r2SCAN+rVV10 run on CdI2-type ZrTe₂, Ca on the Zr site (Ca(Zr)), 1 out of 9 finished: a = 4.032 Å, unit-cell edge length c = 6.652 Å, average distance from the dopant site to its 6 nearest neighbors = 3.052 Å, volume change per atom = 1.242 %
r²SCAN run on Rb2LiCrBr6 (#164), potassium substituting for rubidium, 1 in 6 finished: a = 7.386 Å, unit-cell edge length c = 6.406 Å, average distance from the dopant site to its 9 nearest neighbors = 3.606 Å, volume change per atom = -0.324 %
GGA-PBEsol run on Hf2NbCr2C5 (R3m) finished: a = 3.135 Å, unit-cell edge length c = 36.62 Å
r²SCAN run on Na₂TaVSe₄ (P6̄m2), Te on the Se site (Te(Se)) (3-fold site), 1 out of 16 (remark: doubtful) finished: a = 3.553 Å, unit-cell edge length c = 14.81 Å, average distance from the dopant site to its 3 nearest neighbors = 2.712 Å, volume change per atom = 3.059 %
r²SCAN run on LiNbO3-type ZnTiO3 (R3c), Sc substituting for Zn, 1 in 8 finished: a = 5.112 Å, unit-cell edge length c = 13.75 Å, average distance from the dopant site to its 6 nearest neighbors = 2.117 Å, volume change per atom = 0.731 %
r²SCAN run on Zr₃Nb₃C₂N₄ (P4mm) finished: a = 3.192 Å, unit-cell edge length c = 13.65 Å
r²SCAN run on VN (I41md), Pb substituting for V, 1 in 18 finished: a = 2.708 Å, unit-cell edge length c = 9.631 Å, average distance from the dopant site to its 6 nearest neighbors = 2.273 Å, volume change per atom = 4.120 %
r²SCAN run on La₃RhAg₂In₃ (P6̄2m) finished: a = 7.627 Å, unit-cell edge length c = 4.487 Å, mass per unit volume = 7.933 g cm⁻³, average nearest-neighbor distance ⟨dNN⟩ = 2.955 Å, shortest interatomic distance d_min = 2.872 Å
HSE run on tetragonal LaVO₄, Fe on the vanadium site (Fe(V)), 1 out of 6 finished: a = 7.455 Å, unit-cell edge length c = 6.521 Å, average distance from the dopant site to its 4 nearest neighbors = 1.694 Å, volume change per atom = -0.137 %
HSE run on paraelectric α-K₂ZnBr₄, Cu on the Zn site (Cu(Zn)), 25% Cu doping finished: a = 7.478 Å, length of lattice vector b = 7.507 Å, unit-cell edge length c = 9.167 Å, average distance from the dopant site to its 4 nearest neighbors = 2.401 Å, volume change per atom = -0.813 %
r²SCAN run on NbIr (P4/mmm), vanadium on the Nb site, 1 out of 16 finished: a = 2.856 Å, unit-cell edge length c = 3.856 Å, average distance from the dopant site to its 12 nearest neighbors = 2.755 Å, volume change per atom = -0.735 %
r²SCAN run on Zr₂Ti₃Al (P6̄2c) finished: a = 5.308 Å, unit-cell edge length c = 9.366 Å
GGA-PBEsol run on Ge2Bi2Te5 (P1), Br substituting for Te (site 10 of 10), 1 in 20 finished: a = 7.435 Å, length of lattice vector b = 7.458 Å, unit-cell edge length c = 11.29 Å, average distance from the dopant site to its 5 nearest neighbors = 3.161 Å, volume change per atom = 0.016 %
r²SCAN run on KAcCl₄ (P4/mmm), Ba on the K site (Ba(K)), 1 out of 4 finished: a = 5.022 Å, unit-cell edge length c = 7.354 Å, average distance from the dopant site to its 8 nearest neighbors = 3.142 Å, volume change per atom = 0.626 %
r²SCAN run on Pt₃Au (R3̄m) finished: a = 2.792 Å, unit-cell edge length c = 28.08 Å
GGA-PBEsol run on Ti₂Ir₉Co (P4/mmm), Ru on the Ir site (Ru(Ir)) (site 1 of 4), 1 out of 36 (remark: not the ground state) finished: a = 3.805 Å, unit-cell edge length c = 11.44 Å, average distance from the dopant site to its 12 nearest neighbors = 2.661 Å, volume change per atom = -0.116 %
r²SCAN run on cubic BaNbO₃, Cd on the Nb site (Cd(Nb)), 1 out of 8 finished: a = 4.130 Å, average distance from the dopant site to its 6 nearest neighbors = 2.218 Å, volume change per atom = 2.216 %
r²SCAN run on V₂NiSi₂ (C2/m), Cu on the Ni site (Cu(Ni)), 1 out of 6 finished: a = 9.267 Å, length of lattice vector b = 3.551 Å, unit-cell edge length c = 8.659 Å, average distance from the dopant site to its 4 nearest neighbors = 2.246 Å, volume change per atom = 0.406 %
r²SCAN run on LiLa2AuO2Te2 (P-4m2) finished: a = 4.239 Å, unit-cell edge length c = 9.693 Å
r²SCAN run on HfTeH₂ (R3m), As on the Te site (As(Te)), 1 out of 16 finished: a = 3.571 Å, unit-cell edge length c = 14.88 Å, average distance from the dopant site to its 11 nearest neighbors = 2.917 Å, volume change per atom = -0.985 %
r²SCAN run on Nb3Rh (Pm-3n) finished: a = 5.146 Å; vs measured: a = 5.132 Å
r²SCAN run on ScRuCoP₂ (I4̄m2) finished: a = 3.799 Å, unit-cell edge length c = 9.421 Å, mass per unit volume = 6.521 g cm⁻³, average nearest-neighbor distance ⟨dNN⟩ = 2.379 Å, shortest interatomic distance d_min = 2.225 Å
HSE run on CaPdO₃ (P6₃22) finished: a = 5.438 Å, unit-cell edge length c = 5.272 Å, mass per unit volume = 4.783 g cm⁻³, average nearest-neighbor distance ⟨dNN⟩ = 2.071 Å, mean nearest-neighbour (NN) distance of palladium for a coordination number of 6 = 1.992 Å
r2SCAN+D3(BJ) run on Al₂Te₅ (C2/m) finished: a = 13.72 Å, length of lattice vector b = 4.162 Å, unit-cell edge length c = 9.957 Å; vs measured: a = 13.593, b = 4.153, c = 9.839 Å (cell quoted from ICSD 78941, on the paper's own axes)